Q: What does r2SCAN+U give for monoclinic Li2FeCrO4 in C2/m?
A: The atomic volume is 9 Å3/atom.

Q: What does r2SCANh give for triclinic KNO in P-1?
A: The atomic volume is 16 Å3/atom.

Task: estimate the DFT-r2SCAN result for triclinic LiMnCl3 in P1.
Answer: atomic volume 20 Å3/atom

Q: What does DFT-r2SCAN give for cubic Li2PtAl in Fm-3m?
A: The atomic volume is 13 Å3/atom.
Measurements on Li2PtAl (F-43m) find a volume of 13.47 Å³/atom (diffraction).

Task: estimate the DFT-r2SCAN result for tetragonal RhIrAl2 in P4/mmm.
Answer: atomic volume 13 Å3/atom

Q: What does DFT-r2SCAN give for trigonal NaCrTe2 in P-3m1?
A: The atomic volume is 26 Å3/atom.

Task: estimate the DFT-PBE result for orthorhombic ZrCrB4 in Cmmm.
Answer: atomic volume 9 Å3/atom

Task: estimate the DFT-PBE result for orthorhombic Ca6AgAl in Pmn2_1.
Answer: atomic volume 35 Å3/atom

Task: estimate the HSEsol result for tetragonal rubidium hexaiodopalladate (Rb2PdI6) in I4/m.
Answer: atomic volume 38 Å3/atom
When Rb2PdI6 (Fm-3m) is measured, the volume is 38.87 Å³/atom (diffraction).

Task: estimate the DFT-r2SCAN result for FeZnAs in P4/nmm.
Answer: atomic volume 15 Å3/atom

Q: What does DFT-PBE give for Fe3CoB4 in Pm?
A: The atomic volume is 8 Å3/atom.

Task: estimate the r2SCAN+rVV10 result for PdPt2I6 in P21/c.
Answer: atomic volume 33 Å3/atom